Computed values

According to rMS-RPBEl, Pt2NiCu2Al7 [Cm] has a density of states within about 0.4 eV of the Fermi energy of 0.409 states/eV per atom.
According to MACE-MPA-0 (machine-learned potential), SrIn2O4 [Fd-3m] has a volume of 15.8 Å^3/atom. When SrIn2O4 (Pnma) is measured, the volume is 13.10 Å³/atom (diffraction).
According to OFR2, a neutral Pt-on-Nb antisite (8-fold site) in Nb5Pt3O [P63/mcm] (36-atom cell, from the pure elements) (remark: doubtful: it includes the strain energy of another functional's geometry) has an energy of formation of 0.48 eV.
According to GGA-PBEsol, a (100)-oriented surface of CoIn₂ [Fddd] (6.4 Å thick film) has a total magnetic moment per atom of 0.24 Bohr magnetons per atom.
At the GGA-PBEsol level, a (11-20)-oriented surface of Cu₂FeAlO₄ [P-3m1] (7.0 Å thick film) (remark: doubtful) shows a WF of 4.29 eV.
According to HSE, a (001) thin film of Fe₄Al₃ (slab thickness ca. 10 Å, Miller indices {100} in the underlying cubic lattice, Si substitution at the outermost Al positions) has a total magnetic moment per atom of 1.55 Bohr magnetons per atom.
According to HSE, a (100)-oriented surface of TaNbNi [Fddd] (3.8 Å thick film) (remark: doubtful: the average over energy may be far from the value at the Fermi level itself, and can even change the other way) has a density of states within about 0.2 eV of the Fermi energy of 0.714 states/eV per atom.
According to r²SCAN, Ba₂LaNbO₆ [C2/m] has a unit-cell parameter a of 10.53 angstrom, a b lattice parameter of 6.092 angstrom and a unit-cell edge length c of 6.172 angstrom.